tetragonal Rb2CaMgBi2 in P-4m2, no. 115
functional: vdW-DF3-opt2
directional harmonic mean hole mass ⟨1/mh*⟩⁻¹: 0.699 mₑ

In3Y4BN8 in P3m1, at 5 GPa
functional: LAK
directional harmonic mean hole mass ⟨1/mh*⟩⁻¹: 4.871 mₑ

tetragonal Bi2O2Se in I4/mmm, no. 139, -0.75% uniaxial strain along [100]
functional: OFR2
directional harmonic mean hole mass ⟨1/mh*⟩⁻¹: 0.512 mₑ
experimental value: unstrained Bi2O2Se (I4/mmm): hole mass = 0.3 m_e (single crystal, transverse, ARPES)

monoclinic KInP2S7 in C2, no. 5, at 0.5 GPa
functional: r²SCAN
remark: doubtful
directional harmonic mean hole mass ⟨1/mh*⟩⁻¹: 1.401 mₑ

Na2MgSnSSe3 in Cm
functional: HSE
remark: doubtful
directional harmonic mean hole mass ⟨1/mh*⟩⁻¹: 1.105 mₑ

monoclinic Ba2SnTe3 in C2/c, no. 15, -1.5% biaxial strain in the (001) plane
functional: AM05
remark: doubtful
directional harmonic mean hole mass ⟨1/mh*⟩⁻¹: 0.879 mₑ

monoclinic LaY3Ge2Mo2O16 in C2, no. 5
functional: TASK
remark: doubtful
directional harmonic mean hole mass ⟨1/mh*⟩⁻¹: 4.511 mₑ

rhombohedral GaAl3P3Bi in R3m, no. 160
functional: TASK
directional harmonic mean hole mass ⟨1/mh*⟩⁻¹: 0.336 mₑ

tetragonal BeCaO2 in I-42d, no. 122
functional: r²SCAN
directional harmonic mean hole mass ⟨1/mh*⟩⁻¹: 1.330 mₑ
Hill shear modulus: 56.17 GPa
aggregate Young's modulus Y (VRH): 148.2 GPa
C11: 311.3 GPa
C12: 97.60 GPa

monoclinic SnSi5N8 in Pm, no. 6, +6.75% shear strain between [010] and [001]
functional: MGGAC
directional harmonic mean hole mass ⟨1/mh*⟩⁻¹: 1.211 mₑ
median optical transition energy E_med: 10.60 eV

tetragonal MgNa2SnS4 in P-42m, no. 111, on the lattice of MgAg2SnS4
functional: HSE
remark: doubtful: two programs disagree under PBEsol
directional harmonic mean hole mass ⟨1/mh*⟩⁻¹: 1.761 mₑ

monoclinic Ba2Si3O8 in P2_1, no. 4, -1.5% biaxial strain in the (001) plane
functional: HSE
remark: doubtful
directional harmonic mean hole mass ⟨1/mh*⟩⁻¹: 5.169 mₑ

tetragonal Al3B2P5 in I-4m2, no. 119, on the lattice of Al3B2As5
functional: GGA-PBEsol
directional harmonic mean hole mass ⟨1/mh*⟩⁻¹: 0.344 mₑ

tetragonal CsMg4SbAs2 in P4/mmm, no. 123, +2% biaxial strain in the (100) plane
functional: DFT-LDA
directional harmonic mean hole mass ⟨1/mh*⟩⁻¹: 0.335 mₑ
strain energy: 4.285 meV/atom
mean in-plane stress σ∥ (positive = tensile): 1.236 GPa

Al5PAs2Sb2 in I-4m2
functional: GGA-PBEsol
directional harmonic mean hole mass ⟨1/mh*⟩⁻¹: 0.217 mₑ
Hill shear modulus: 35.18 GPa
aggregate Young's modulus Y (VRH): 89.60 GPa
C11: 120.6 GPa
C12: 28.07 GPa

tetragonal CsTl2NbSe4 in I-42m, no. 121
functional: AK13
directional harmonic mean hole mass ⟨1/mh*⟩⁻¹: 0.828 mₑ